Computed values

| compound | space group | theory | result | measured |
|---|---|---|---|---|
| wurtz-kesterite Li2ZnSnSe4 | - | DFT-r2SCAN | unit cell dimension a 6.732 Å; lattice constant b 7.068 Å; length of lattice vector c 10.738 Å; angle between the a and c axes 128.78 degrees | a = 6.685, b = 7.03 Å (single crystal, 296 K, single-crystal X-ray diffraction, on the paper's own axes) |
| layered cesium antimony iodide | - | BLYP | unit cell dimension a 9.013 Å; length of lattice vector c 11.305 Å | a = 8.407, c = 10.399 Å (layered polymorph, 300 K, powder XRD) |
| Heusler Ni2HfAl | Fm-3m | vdW-DF-cx | unit cell dimension a 6.032 Å | a = 6.081 Å (Cu2MnAl type) |
| rutile ZnF2 | P42/mnm | DFT-r2SCAN | unit cell dimension a 4.704 Å; length of lattice vector c 3.126 Å | a = 4.72, c = 3.14 Å (rutile) |